DFT results

Formula  Symmetry  Case  lab value  Theory  Remark  Result
Ba2MgS3  Pnma  -  -  r2SCAN+rVV10  -  total magnetic moment per atom 0.00 μ_B/atom
Ti2Co  Fd-3m  -  band gap = 0 eV (a metal, no gap)  r²SCAN  -  computed electronic band gap 0.00 eV
ScTeS  Cmcm  -  -  r2SCAN+rVV10  without scattering by electrons; metallic, and in good metals electrons carry most of the heat; the lattice part leaves out scattering by electrons, so may be too high  electronic thermal conductivity at 300 K from the Wiedemann–Franz law (r2SCAN) 20.00 W/(m K); lattice thermal conductivity along the a axis at 300 K from the Boltzmann transport equation with r2SCAN 7.98 W/(m K); BTE-calculated b-direction phonon thermal conductivity κ_ph at 300 K in r2SCAN 2.60 W/(m K); c-axis lattice thermal conductivity at 300 K from the Boltzmann transport equation with r2SCAN 10.91 W/(m K); Tr(κ_L)/3 of the isotopically pure material at 300 K (BTE, r2SCAN functional) 7.32 W/(m K); largest eigenvalue of κ_lat (r2SCAN, phonon BTE, T = 300 K) 10.91 W/(m K)
Sc3SeS2  Immm  -  -  r²SCAN  -  density 4.14 g/cm^3; ΔE vs. competing phases 53 meV/atom; E_coh per atom 5.41 eV/atom; N(E_F) 0.52 per eV per atom
rock salt PaAs  -  -  -  r²SCAN  -  principal plasma energy ratio ħω_p,mid/ħω_p,max 1; integrated solar absorptance A_sol of an optically flat surface 53 %; visible light transmittance of a film 200 nm thick 1 %; −ε′/ε″ (555 nm) 0.00; reflectivity at 555 nm 26 %; difference in reflectivity between polarization directions at a wavelength of 555 nm 0 points
KAg2SbS4  I-42m  -  -  r2SCAN+rVV10  -  density 4.26 g/cm^3; ΔE vs. competing phases 8 meV/atom; E_coh per atom 3.27 eV/atom
ZrPd2 (103)  I4/mmm  -  -  r2SCAN+rVV10  -  surface formation energy 2.11 J m⁻²
Sc3GaO6  R-3  -  -  Boltzmann equation in the hybrid HSE06  -  ratio of coherences' conductivity κ_C to total lattice thermal conductivity at 300 K (Boltzmann equation, HSE06) 6.55 %; highest-to-lowest directional ratio of lattice thermal conductivity κ_l at 300 K obtained by solving the BTE with HSE06 1.08; HSE06 Boltzmann-transport lattice thermal conductivity κ_l along the poorest-conducting direction at 300 K 11.68 W/(m K); mean relative phonon linewidth at 300 K (HSE06) 1.6 %; directionally averaged HSE06 κ_L at 300 K 12.33 W/(m K)
ScPtCu2  Pmmn  -  -  r²SCAN  -  r2SCAN square-wire resistivity ρ (w = 8 nm, T = 300 K) 31.4 μΩ·cm
1T-SiTe2  -  -  -  r2SCAN, from the Fermi surface  -  average plasma frequency (r2SCAN) 3.60 eV
Ca3Al2P4  C2/c  (20-1) surface  -  r2SCAN+rVV10  -  surface formation energy 0.93 J m⁻²
NaSb3O4Cl2  Amm2  -  -  r2SCAN+rVV10  -  modulus of elasticity in shear 32 GPa; Young's modulus E 81 GPa
CsPt2P2  C2/m  -  -  Eliashberg theory (on r2SCAN's linear response, with PBEsol's spin-orbit correction)  -  electron–phonon coupling constant times mean square phonon energy (r2SCAN, including any spin–orbit correction) 217 meV²; logarithmic average phonon frequency ω_log 12.8 meV
Mn2FeCr3O8  R-3m  temperature: 300  -  Boltzmann equation in the hybrid HSE06  without scattering by spins  average κ_L at 300 K (HSE06, BTE) 26.35 W/(m K); HSE06 Boltzmann-transport lattice thermal conductivity κ_l along the poorest-conducting direction at 300 K 26.13 W/(m K); highest-to-lowest directional ratio of lattice thermal conductivity κ_l at 300 K obtained by solving the BTE with HSE06 1.01
Mg2Ga  P-62c  -  -  r²SCAN  -  K_0 52 GPa
AlGeO3  P-31m  wavelength: 213, thickness: 1200, diameter: 40, bias: 3, gap: HSE06, bands: semilocal, electron mobility: 60  -  a device simulation on DFT inputs  with an input set by hand  electron drift mobility in the photodiode 60.0 cm²/Vs